{"compound": "ErMgGa3", "space_group": "Cmcm, No. 63", "method": "a learned potential, at 300 K with vibrations, on a structure that the potential relaxed and DFT didn't", "mean atomic volume at T = 300 K from a machine-learned force field with lattice vibrations [Å3/atom]": 20.52}
{"compound": "Cs2TeI6", "space_group": "Fm-3m, No. 225", "method": "HSE06", "computed E_gap [eV]": 1.77, "experiment": "band gap = 1.5 eV (indirect)"}
{"compound": "YSc2Se3Cl3", "space_group": "P2/c", "method": "r²SCAN+rVV10", "formation energy per atom [eV atom⁻¹]": -2.27}
{"compound": "Cu3NbSe2S2", "space_group": "Cmm2, No. 35", "method": "DD-r²SCANH with spin-orbit coupling", "bandgap difference (lowest direct − fundamental, DD-r2SCANH) [eV]": 0.50}
{"compound": "TlSeCN", "space_group": "Pbcm, No. 57", "method": "r²SCAN+rVV10", "magnetic moment [μB per atom]": 0.00}
{"compound": "ZnBeB2O5", "space_group": "P21/c", "method": "r2SCAN", "magnetic moment [μB per atom]": 0.00}
{"compound": "NaZnP", "space_group": "P4/nmm, No. 129", "method": "r²SCAN, of the electrons alone, at long wavelengths", "refractive index": 2.804, "birefringence Δn": 0.456}
{"compound": "LaTaON2", "space_group": "I212121", "method": "HSE06", "computed minimum vertical gap between the valence and conduction bands [eV]": 2.05, "experiment": "LaTaON2 (alloy, Imma): band gap = 2.0 eV (optical measurement)"}
{"compound": "SrCu2Ga", "space_group": "R-3m", "method": "r2SCAN", "smallest principal value of the phonon-limited resistivity tensor at 300 K [micro-ohm cm]": 9.99, "resistivity anisotropy ρ_max/ρ_min": 9.97, "phonon-limited resistivity at 77 K from the Ziman formula (r2SCAN) [micro-ohm cm]": 2.92, "temperature coefficient of resistivity (TCR) due to electron-phonon scattering at 300 K, calculated with r2SCAN [% per K]": 0.35, "Drude momentum relaxation time at T = 300 K calculated with r²SCAN [fs]": 10.0, "intraband plasma energy at the r2SCAN level [eV]": 5.84}
{"compound": "GaAl7", "space_group": "Fm-3m", "method": "r2SCAN", "formation energy per atom [eV atom⁻¹]": 0.04}
{"compound": "LiCa2ScSe4", "space_group": "Cmmm, No. 65", "method": "HSE06", "computed minimum vertical gap between the valence and conduction bands [eV]": 2.42}
{"compound": "NaAlO2", "space_group": "I-42d, No. 122", "method": "r2SCAN", "magnetic moment [μB per atom]": 0.00}
{"compound": "BaMgF4", "space_group": "Cmc21, No. 36", "method": "r²SCAN+rVV10", "computed E_gap [eV]": 8.04, "experiment": "optical gap = 9.5 eV (absorption onset from transmission and excitation spectra)"}
{"compound": "SrHf3P4", "space_group": "R-3m, No. 166", "method": "r2SCAN", "magnetic moment [μB per atom]": 0.00}
{"compound": "Li2MoF6", "space_group": "P21/c", "method": "r²SCAN+U", "remark": "the magnetic order is undecided", "maximum local moment m_max [Bohr magnetons]": 1.10, "magnetic polarization J [T]": 0.23, "energy change from FM to the most stable non-FM ordering [meV per magnetic atom]": -0.1}
{"compound": "TaC2O4", "space_group": "Fmmm, No. 69", "method": "r²SCAN, of the electrons alone, at long wavelengths", "birefringence Δn": 0.177, "refractive index": 1.972}
{"compound": "HfAsI", "space_group": "Pmmn, No. 59", "method": "r²SCAN+D4", "density [g/cc]": 6.92, "formation energy with respect to competing phases [meV atom⁻¹]": 45}
{"compound": "CaZn2P2", "space_group": "P-3m1, No. 164", "method": "r2SCAN", "max. principal κL (300 K, BTE, r2SCAN) [W/(m·K)]": 7.08, "mean free path above which phonons carry half of the heat at 300 K (Boltzmann transport, r²SCAN) [nm]": 49.4, "direction-averaged phonon thermal conductivity of the isotopically pure crystal at 300 K from the Boltzmann transport equation with r2SCAN [W/(m·K)]": 6.53, "four-phonon scattering fraction for heat-carrying modes at 300 K from the Boltzmann transport equation with r2SCAN [%]": 7}
{"compound": "K2MgMo2O8·2H2O", "space_group": "P-1, No. 2", "method": "r²SCAN+rVV10", "orientation-averaged dn/dp [10⁻³ per GPa]": 15.76, "largest longitudinal-mode acousto-optic figure of merit [10⁻¹⁵ s³/kg]": 12.6, "maximum Brillouin figure of merit n⁷p²/(ρv) [10⁻⁹ m² s/kg]": 248.7}
{"compound": "SnICl", "space_group": "Imma, No. 74", "method": "r²SCAN+rVV10", "density [g/cc]": 4.20, "formation energy with respect to competing phases [meV atom⁻¹]": 92, "cohesive energy (E_coh) [eV atom⁻¹]": 2.87}
{"compound": "SrMg3Ga", "space_group": "P4/nmm, No. 129", "method": "PBEsol", "formation energy per atom [eV atom⁻¹]": -0.20}
{"compound": "BeHfF6", "space_group": "Cmcm", "method": "r2SCAN", "computed minimum vertical gap between the valence and conduction bands [eV]": 7.29}
{"compound": "Y2MgSn", "space_group": "Fm-3m, No. 225", "system": "wavelength: 633, thickness: 10", "method": "PBEsol", "volume-normalized absorption cross-section of a small spherical particle in water, averaged over λ = 700–1350 nm [μm² per μm³]": 5.1, "mean imaginary relative permittivity ε″ due to interband transitions in the 800–2500 nm range": 28.6}
{"compound": "Hg2Zn3(CN)4Cl2", "space_group": "Cm, No. 8", "method": "r²SCAN+rVV10", "computed E_gap [eV]": 2.77}